Simulation summary

cristobalite-type BAsO4 in I-4 (-1.5% biaxial strain in the (001) plane) was studied in PBE+D3(BJ), where its volume per atom equals 11.3 Å³ per atom. Measurements on unstrained BAsO4 (I-4) find a volume of 11.26 Å³/atom (diffraction).
FeCo₃ in Pmm2, orthorhombic (under biaxial strain of -1% in the (001) plane) was studied in CHGNet 0.3.0 (machine-learned potential), where its volume per atom equals 10.8 Å³ per atom.
Within GGA-PBEsol, TiCoSi in Pnma, orthorhombic is found to have a volume per atom of 12.6 Å³ per atom.
Within rigid-ion Morse (force field), Li₂SiO₃ in Cmc2₁, orthorhombic (under biaxial strain of -2.4% in the (001) plane) is found to have a volume per atom of 9.7 Å³ per atom. In the lab, unstrained Li2SiO3 (Cmc21) shows a volume of 9.83 Å³/atom (298 K, diffraction).
Within GGA-PBEsol, Cr3Ge in Pm-3m is found to have a volume per atom of 11.9 Å³ per atom.
Within r²SCAN, ZrHfO₄ in P4̄m2, tetragonal is found to have a volume per atom of 11.1 Å³ per atom.
Within CHGNet 0.3.0 (machine-learned potential), TaVO₄ in Cmmm, orthorhombic (remark: not the ground state) is found to have a volume per atom of 11.5 Å³ per atom.
V2RuFe in P4/mmm was studied in GGA-PBE, where its volume per atom equals 12.8 Å³ per atom.
Within PBE+D3(BJ), shcherbinaite (V₂O₅) (under 1 GPa pressure) is found to have a volume per atom of 12.6 Å³ per atom. In the lab, V2O5 (Pmmn) at ambient pressure shows a volume of 12.91 Å³/atom (diffraction).
CoAgCu6 in P4/mmm (-1% biaxial strain in the (001) plane) was studied in GGA-PBE, where its volume per atom equals 12.5 Å³ per atom.
Within GGA-PBEsol, TiTaNb₂Co₄ in Amm2, orthorhombic (+0.8% axial strain in the [001] direction) is found to have a volume per atom of 13.4 Å³ per atom.
Ti₂NbVSi₈ in C222, orthorhombic was studied in rev-vdW-DF2, where its volume per atom equals 13.9 Å³ per atom.